Computed values

CuAl$_3$ (R$\bar{3}$m) by EAM (force field) => volume 14.4 Å³ per atom
InAl$_2$Bi$_3$ (P3m1) by LAK => calculated energy gap 0.00 eV
CdHg3STe3 (Pmm2), +1.5% uniaxial strain along [100] by PET-OMAD-S (machine-learned potential) (remark: without LO-TO splitting) => ω$_{max}$(Γ) 232 cm^-1
FePtPd$_3$Ni$_3$ (P$\bar{4}$m2) by DFT-PBE => lattice constant a 3.751 Å, lattice constant c 7.652 Å, density 11.51 g cm⁻³, average nearest-neighbor distance 2.652 Å, minimum distance from Pd to its nearest neighbors 2.652 Å, longest Pd–X distance (X = first-shell neighbor) 2.687 Å
BiGaPAs (P3m1), at the lattice parameters of InGaPAs by DFT-PBEsol (remark: doubtful) => density of electronic states g(E) within roughly 0.2 eV on either side of the Fermi level 0.316 states/eV per atom, mean Fermi velocity ⟨v$_F$⟩ 5.347 10⁵ m/s
NbSnS$_2$Se$_2$ (P2/m), -1.6% (100) biaxial strain by PBE+D3(BJ) => density of electronic states g(E) within roughly 0.2 eV on either side of the Fermi level 0.447 states/eV per atom, average in-plane stress (tensile positive) -2.223 GPa
Y$_6$ScInN$_8$ (C2/m) by DFT-PBE => minimum distance from N to its nearest neighbors 2.341 Å, longest N–X distance (X = first-shell neighbor) 2.454 Å
SnSTe (P3m1), under 6 GPa by PBE+D3(BJ) => density of electronic states g(E) within roughly 0.4 eV on either side of the Fermi level 0.398 states/eV per atom
Hf$_2$TiN$_3$ (Immm), -1.6% (001) biaxial strain by DFT-PBE => volume 10.9 Å³ per atom
NbSTe (P$\bar{3}$m1) by optB88-vdW => volume 23.9 Å³ per atom
CoIr (P4/mmm) by DFT-PBE => calculated energy gap 0.00 eV
Cs$_2$PbSnI$_6$ (P4/m), -2.4% (001) biaxial strain by DFT-PBE => m$_e$* 0.13 m_e
galena (lead sulphide) by PW91 => m$_e$* 0.15 m_e [experimental value: electron mass = 0.1 m_e]
ordered W$_{0.5}$Mo$_{0.5}$Te$_2$, 2D slab by DFT-PBE => electron affinity 3.64 eV
Ag3SI (R3) by rSCAN => m$_e$* 0.19 m_e
2H-tungsten disulphide (P6$_3$/mmc), -0.75% strain applied along the [11$\bar{2}$0] axis by GFN1-xTB (tight binding) (remark: doubtful: it relaxed to a cell whose proportions differ from the given one's by over 8%; without LO-TO splitting) => ω$_{max}$(Γ) 452 cm^-1 [experimental value: WS2 (P63/mmc): highest zone-centre phonon = 438 cm⁻¹ (at 300 K, by infrared reflectance, on a pressed pellet)]
Tl$_3$BiV$_2$O$_8$ (P$\bar{3}$m1) by DFT-r2SCAN => highest spin magnetic moment among all atomic sites 0.000 μB
Y$_2$LuScO$_6$ (P3m1), +1.5% (0001) biaxial strain by DFT-PBE => E$_{strain}$ 4.735 meV atom⁻¹, average in-plane stress (tensile positive) 4.016 GPa
RbMnH$_3$ (Pm$\bar{3}$m) by DFT-PBEsol => lattice constant a 3.983 Å, density 3.768 g cm⁻³, average nearest-neighbor distance 2.157 Å
Li$_2$ZrWO$_6$ (P4/m) by DFT-PBEsol => formation energy -2.52 eV/atom
RbSbP$_2$ (Fd$\bar{3}$m) by DFT (LDA) => density of electronic states g(E) within roughly 0.2 eV on either side of the Fermi level 0.885 states/eV per atom
SrZn$_2$As$_2$ (P$\bar{3}$m1) by DFT (LDA) => volume 21.2 Å³ per atom
MgCdTe2 (Cm) by DFT-PBEsol => volume 33.8 Å³ per atom
ordered Sn$_{0.125}$Si$_{0.875}$ (Amm2) by PBE0 => calculated energy gap 1.52 eV